The (11-20) facet of Mg₂CdZnSe₄ (P3m1, no. 156) (thickness t = 10.4 Å) was studied in mBEEF (remark: doubtful: it includes the strain energy of another functional's geometry), where its γ_surf equals 0.36 J m⁻². The (0001) facet of Rh₂Cu₂Zn₃ (R-3m, no. 166) (thickness t = 18.1 Å) was studied in r2SCAN+SOC, where its average DOS within approximately ±0.2 eV of the Fermi level equals 0.474 states/eV per atom. The (11-20) facet of GaSiO₃ (P-31m, no. 162) (thickness t = 9.4 Å) was studied in WC, where its theoretical bandgap energy equals 3.25 eV. A film, in (101) orientation, of BaCaAsF (slab thickness of about 8 Å, indexed in the ordered cell, Ca atoms nearest the surface replaced with Cd) was studied in EV93, where its CBM depth below vacuum equals 2.26 eV. Within r2SCAN+rVV10, a Re-for-Mo substitution (site 2 of 2) in beta′-MoO₃ (P2₁/c, no. 14) (on 1 of 8 sublattice sites) is found to have a substitution energy E_sub of 1.53 eV. Within r²SCAN, the (110) facet of half-Heusler ZrNiGe (thickness t = 4.1 Å) is found to have a CBM depth below vacuum of 3.62 eV. Within HSE, MgCd₃TeSe₃ (R3m, no. 160) is found to have a bulk modulus B of 47 GPa. The (001) surface of Cr4SnS8 (F-43m) (10.0 Å film) was studied in r²SCAN, where its CBM depth below vacuum equals 5.51 eV. A neutral native Pd interstitial in Li₂PdTeO₆ (R3, no. 146) (supercell size: 40 atoms, reference: pure elements) was studied in SevenNet-l3i5 (machine-learned potential), where its defect formation enthalpy ΔHf equals 1.78 eV. Ru₅Co₇ (P-6m2, no. 187) was studied in HISS, where its average DOS within approximately ±0.4 eV of the Fermi level equals 0.444 states/eV per atom, its spin polarization near the Fermi level equals -22.98 % and its maximum atom-resolved spin moment equals 2.314 μB. Within r²SCAN, La₅AgPb₃ (P6₃/mcm, no. 193) is found to have a D_calc of 8.050 g/cm³, an average nearest-neighbor distance of 3.303 angstrom, an a-axis lattice constant of 9.846 angstrom, a lattice constant c of 6.998 angstrom and a mean Ag–neighbor distance (8 nearest neighbors) of 3.267 angstrom. Experimentally, it has a = 9.773, c = 6.89 Å (powder X-ray diffraction). Within r²SCAN, an As-for-Si substitution (6-fold site) in TaMoSi (P-62m, no. 189) (on 1 of 9 sublattice sites) is found to have an average DOS within approximately ±0.4 eV of the Fermi level of 0.300 states/eV per atom. Within r2SCAN+rVV10, the (100) facet of Rb₂AgVSe₄ (Fddd, no. 70) (thickness t = 5.9 Å) is found to have a CBM depth below vacuum of 3.74 eV. Within HSE, a neutral native F interstitial in LiTl₂FeF₆ (Fm-3m, no. 225) (supercell size: 30 atoms, reference: pure elements) is found to have a defect formation enthalpy ΔHf of 0.20 eV. Within HSE, the (110) surface of KTlCl2 (Fm-3m) (5.3 Å film) is found to have a CBM depth below vacuum of 1.36 eV. Within r2SCAN+rVV10, neutral Rh on the Co site in RhCoAl₂ (Fm-3m, no. 225) (32-atom simulation cell) (remark: doubtful) is found to have an average DOS within approximately ±0.4 eV of the Fermi level of 0.347 states/eV per atom.